DFT results

| formula | space group | system | functional | volume [Å³/atom] | measured |
|---|---|---|---|---|---|
| hexagonal ordered W0.5Mo0.5SbCl | P-6m2 | - | rev-vdW-DF2 | 21 | - |
| monoclinic ordered Sc0.6In0.2Ga0.2N | Cm | - | PET-OMat-S (machine-learned potential) | 12 | - |
| orthorhombic ordered Hf0.5Zr0.5N | Pmmn | ε_biax = -1% in the (001) plane | DFT (r2SCAN) | 12 | - |
| tetragonal niobium phosphide | I41md | ε_biax = -3% in the (110) plane | RPBE | 16 | - |
| rhombohedral MgO7Zn6 | R3m | ε_biax = +3% in the (0001) plane | DFT (PBEsol) | 12 | - |
| InBPAs | R3m | - | PBE+D3(BJ) | 20 | - |
| trigonal Cd3Se2Te | P3m1 | ε_biax = +1% in the (0001) plane | DFT (r2SCAN) | 31 | - |
| EuCaMn4P4 | P2/m | +0.8% biaxial strain in the (001) plane | MACE-MPA-0 (machine-learned potential) | 17 | - |
| GeSi3 | P3m1 | -1.5% biaxial strain in the (0001) plane | DFT (PBE) | 21 | - |
| trigonal C6GeSi5 | P3m1 | -1.5% uniaxial strain parallel to [11-20] | DFT (LDA) | 10 | - |
| orthorhombic ordered Ta0.5Nb0.5Si | Immm | - | PET-OMat-S (machine-learned potential) | 16 | - |
| rhombohedral AlGaO3 | R-3 | - | DFT (PBEsol) | 9 | - |
| hexagonal beryllium | P63/mmc | at 12 GPa | PET-OMAD-S (machine-learned potential) | 7 | Be (P63/mmc) at ambient pressure: volume 8.11 Å³/atom (diffraction) |
| monoclinic C4HfMoTi2 | P2/m | +3.6% uniaxial strain parallel to [001] | PET-OMat-S (machine-learned potential) | 11 | - |
| monoclinic ordered Si0.5Ge0.5 | Pm | -1% uniaxial strain parallel to [001] | DFT (PBEsol) | 21 | - |
| tetragonal ordered Sc0.5In0.5N | P4/mmm | -1% uniaxial strain parallel to [110] | PW91 | 12 | - |